Simulation summary

YAl2GaN4 in Pmm2 by DFT-HSE06 => computed bandgap 3.03 eV
hexagonal titanium diboride, +2.4% (10-10) biaxial strain by DFT (LDA) => computed bandgap 0.00 eV; vs lab value: unstrained TiB2 (P6/mmm): band gap 0 eV (a metal, no gap)
Rb4SSe in P4/mmm by r²SCAN+D4 => computed bandgap 2.27 eV
Cu3N in Pm-3m by DFT-PBEsol (remark: doubtful: the gap is so narrow that the bands may be crossed or inverted) => computed bandgap 0.05 eV; vs lab value: band gap 1.75 eV
sodium gallate in I-42d by DFT-HSE06 => computed bandgap 4.53 eV
SrCa5S6 in C2/m by DFT-HSE06 => computed bandgap 3.44 eV
Mg2In3GaO8 in R-3m, -1.2% (11-20) biaxial strain by DFT-HSE06 => computed bandgap 3.71 eV
AuInBi in P63mc by DFT-r2SCAN => computed bandgap 0.00 eV
radium oxide in P6_3/mmc by DFT-HSE06 => computed bandgap 3.33 eV
Bi3SbS3Te3 in Pm, [010] axis strained by -2.4%, remaining dimensions unchanged by rVV10 => computed bandgap 0.33 eV
SrLaPS in R3m by HISS+SOC => computed bandgap 1.75 eV
Mg5TeSe4 in Immm by HSEsol => computed bandgap 1.63 eV
In2AlGa3As4P2 in Cm by DFT (LDA) (remark: doubtful: the gap is so narrow that the bands may be crossed or inverted) => computed bandgap 0.02 eV
Mg4As2O in I4/mmm by WC => computed bandgap 1.10 eV
Ca2YCu3 in P4/mmm by DFT-HSE06 => computed bandgap 0.00 eV
bixbyite In2O3 in Ia-3, +1.2% biaxial strain in the (001) plane by DFT-HSE06 => computed bandgap 2.51 eV; vs lab value: unstrained In2O3 (bixbyite, Ia-3): band gap 2.9 eV (direct)
SnGeSeTe in R3m, +3% (0001) biaxial strain by DFT-PBEsol => computed bandgap 0.19 eV
TiZr3SSe7 in P3m1, +1% biaxial strain in the (0001) plane by rVV10 (remark: doubtful: the gap is so narrow that the bands may be crossed or inverted) => computed bandgap 0.07 eV
MgZnS2 in P3m1, -1.2% (0001) biaxial strain by DD-RSH-CAM => computed bandgap 4.45 eV
HfRh2Fe in P4/mmm by DFT-HSE06 (remark: not the ground state) => computed bandgap 0.00 eV
TaSi5C6 in P3m1 by DFT-PBEsol => computed bandgap 0.00 eV
Al4N3As in Pmm2 by DFT-r2SCAN => computed bandgap 0.00 eV
tricalcium tungstate in C2/m, uniaxially strained by -1.5% along [100] by AK13 => computed bandgap 3.72 eV; vs lab value: unstrained Ca3WO6 (P21/c): band gap 3.6 eV (powder, diffuse reflectance)
HfCuAl in Immm, with the lattice vectors of HfCuZn by DFT-PBEsol => computed bandgap 0.00 eV
TlInBi2S4 in R-3m, 2 + 2 superlattice by DFT-HSE06 => computed bandgap 0.49 eV
W3NbC2N2 in Pmm2, with the lattice vectors of Ta3NbC2N2 by DFT-HSE06 => computed bandgap 0.00 eV
PtAuAl2 in Fm-3m, with the lattice vectors of PtPdAl2 by DFT-HSE06 => computed bandgap 0.00 eV
Pb3Hg2SSe4 in R3m by BEEF-vdW (remark: doubtful: the gap is so narrow that the bands may be crossed or inverted) => computed bandgap 0.13 eV
Sn2SiGeSe6 in P2_1 by GLLB-SC => computed bandgap 1.49 eV
Pb3SnS4 in P4/mmm by HISS (remark: doubtful: differences from other cells or methods may come from unequal k-meshes, smearings or other settings) => computed bandgap 0.43 eV
Ta2W3IrAl2 in P4mm by DFT-PBEsol => computed bandgap 0.00 eV
MgZnSe2 in I-42d by BEEF-vdW => computed bandgap 1.90 eV